an optimally tuned hybrid gives monoclinic cobalt diphosphide (No. 14) (r2SCAN-optimized structure) a computed band gap of 0.70 eV. When it is measured, the band gap is 0.34 eV (powder, temperature dependence of resistivity).

HSEsol gives orthorhombic barium hydride a computed band gap of 3.59 eV.

G0W0 from PBE predicts that antiferroelectric orthorhombic sodium niobate (No. 57) (r2SCAN-optimized structure) has a computed band gap of 4.11 eV. Measurements on it find a band gap of 3.78 eV (295 K, spectroscopic ellipsometry).

HISS predicts that rhombohedral InNaSe2 (No. 166) (r2SCAN-optimized structure) has a computed band gap of 2.15 eV.

G0W0 from HSE06 predicts that cubic magnesium germanide (r2SCAN-optimized structure) has a computed band gap of 0.82 eV. Measurements on it find a band gap of 0.54 eV (antifluorite, 298 K).

HISS predicts that zincblende boron phosphide (r2SCAN-optimized structure) has a computed band gap of 2.35 eV. Measurements on it find a band gap of 2.0 eV (298 K).

G0W0 from PBE predicts that orthorhombic ZnTmCsTe3 (No. 63) (structure relaxed with r2SCAN+rVV10) (remark: 4f levels left out) has a computed band gap of 2.50 eV.

DFT-HSE06 gives tetragonal TiAg2Cs2S4 (No. 132) (structure relaxed with r2SCAN+rVV10) a computed band gap of 2.39 eV. Experimentally, it has a band gap of 2.44 eV (optical absorption).

BLYP predicts that defect chalcopyrite mercury gallium selenide has a computed band gap of 0.71 eV. In experiments on it, the band gap is 1.93 eV (a direct gap, at an unstated temperature).

DFT (LDA) predicts that monoclinic AuTeI (No. 14) has a computed band gap of 0.70 eV. In the lab, AuTeI (P21/c) shows an optical gap of 0.9 eV (approximate value, spectral reflectance).

DFT-HSE06 gives h-yttrium manganite (No. 185) a computed band gap of 2.64 eV. Experimentally, it has an optical gap of 1.35 eV (powder, absorption edge).

PBE0 gives olivine-type cadmium orthogermanate a computed band gap of 3.54 eV. In experiments on it, the band gap is 3.15 eV (indirect).